| formula | symmetry | measured | functional | result |
|---|---|---|---|---|
| trigonal Cs1 H2 Mg2 Sb1 | P-3m1 | - | r2SCAN+rVV10 | density 3.18 g/cm³; cohesive energy 2.40 eV/atom |
| Sr2AuSb | Fm-3m | - | HSE06 hybrid DFT | net magnetic moment 0.0 μB/atom |
| trigonal Ca1 P4 Y5 | P-3m1 | - | DFT (PBEsol) | density 3.95 g/cm³; states at Fermi level 0.29 per eV per atom |
| orthorhombic As2 S1 Sc3 | Immm | - | r2SCAN meta-GGA | density 4.47 g/cm³; energy above competing phases -5 meV/atom; states at Fermi level 0.29 per eV per atom |
| KAlH4 | Cmcm | KAlH4 (I41/a): volume = 15.62 Å³/atom (diffraction) | r2SCAN meta-GGA | volume 14 Å³/atom |
| rhombohedral As4 Ba2 Mn2 Th1 | R-3m | - | r2SCAN meta-GGA | density 5.99 g/cm³; energy above competing phases 46 meV/atom; cohesive energy 4.32 eV/atom |
| tetragonal Al1 Na5 S4 | P-42m | - | HSE06 hybrid DFT | volume 25 Å³/atom |
| KMo3S6 | P-62m | - | r2SCAN+rVV10, from the Fermi surface | mean plasma frequency 2.13 eV |
| orthorhombic Bi2 Cs1 Cu1 S4 | Cmcm | - | r2SCAN meta-GGA | formation energy -0.6 eV/atom |
| monoclinic K1 N1 O2 | Cm | - | HSE06 hybrid DFT | theoretical least direct gap 4.57 eV |
| monoclinic As1 S2 Sb2 | C2/m | - | HSE06 hybrid DFT | theoretical least direct gap 0.84 eV |
| rhombohedral Bi1 S3 Sb1 | R3m | - | r2SCAN meta-GGA | static dielectric constant 120 |